DFT results

HSE06+D3 gives Ga3(NO2)4(NO3)16As in #82 a calculated bandgap energy of 3.4 eV.

DFT (r2SCAN) predicts that CaAl2Si2-type BaCd2As2 has a volumetric mass density of 6.15 g cm⁻³, a formation energy ΔEcp relative to the most competing phases of -86 meV per atom and an E_coh per atom of 2.79 eV/atom.

r2SCAN+rVV10 gives K2WO4 in #12 a K0 of 36 GPa.

r2SCAN+rVV10 gives UAuSb2 in #129 (remark: the magnetic order is undecided) a highest magnetic moment on any atom of 2.51 μB, a volume magnetization μ0M of 0.32 T and an unsigned degree of spin polarisation at EF of 63 %. Measurements on it find a saturation moment per atom of 0.2 μB (1.9 K, spontaneous magnetization).

the study of doping limits (r2SCAN+rVV10, against HSE06's band edges) predicts that AgZnGaTe3 in #122 has an EF − EV at the p-type doping limit of 0.13 eV and an n-type doping limit (E_CBM − EF) of 0.621 eV.

DFT (r2SCAN) predicts that a (010) slab of YZr2Sn in #63 (remark: on (010), next to Y) has a dissociative chemisorption energy of CH4 with fragments on neighbouring sites at the r²SCAN level of 0.95 eV.

r2SCAN+rVV10 predicts that Cs2SCl6 in #225 has a volume per atom of 29 Å³ per atom.

DFT (r2SCAN) gives the (210) surface of BaAg in Pnma an E_surf of 0.4 J m-2.